Computed values

| Formula | Symmetry | Case | Method | Remark | Result | experimental value |
|---|---|---|---|---|---|---|
| rhombohedral AlP$_{3}$ | R-3m, No. 166 | - | PET-MAD-S 1.6 (machine-learned potential) | - | Hill shear modulus 54.30 GPa; modulus of elasticity (Hill average) 133.3 GPa; elastic constant C$_{11}$ 190.3 GPa; elastic constant C$_{12}$ 43.54 GPa; elastic constant C$_{13}$ 37.22 GPa; elastic constant C$_{33}$ 129.2 GPa | - |
| titanite-type CaGe2O5 | C2/c | +2% biaxial strain in the (001) plane | r2SCAN | - | volume per atom 11.7 Å³ per atom | unstrained CaGe2O5 (P1): volume 11.28 Å³/atom (diffraction) |
| BaCaMo4O8 | Amm2 | +1.2% uniaxial strain along [001] | PBEsol | without LO-TO splitting | highest optical phonon frequency at Γ 624 cm^-1 | - |
| monoclinic NbS$_{2}$ | C2/m, No. 12 | - | rVV10 | - | DOS within ~0.4 eV of E$_{F}$ 0.554 states/eV per atom; maximum zone-centre vibrational frequency of the computational cell 375.5 cm^-1 | - |
| monoclinic La$_{2}$B$_{2}$O$_{4}$SeS | Cm, No. 8 | - | r2SCAN+D3(BJ) | doubtful | effective mass of electrons 3.78 m₀ | - |
| triclinic Ga$_{2}$ZnSTe$_{3}$ | P1, No. 1 | - | PBEsol | - | polycrystalline transverse sound velocity 2.038 km s⁻¹; Debye temperature from elastic constants 223.5 K | - |
| orthorhombic Na$_{4}$Au$_{2}$PBi | Amm2, No. 38 | - | PBEsol+D3(BJ)-ATM+SOC | without LO-TO splitting | highest optical phonon frequency at Γ 328 cm^-1 | - |
| tetragonal Zn$_{2}$IrMg | I4/mmm, No. 139 | - | r2SCAN | - | mass density 10.09 g/cc; average nearest-neighbor distance ⟨d$_{NN}$⟩ 2.685 Å; length of lattice vector a 3.797 Å; c lattice constant 7.930 Å; mean Ir-site bond distance (CN = 12) 2.725 Å | - |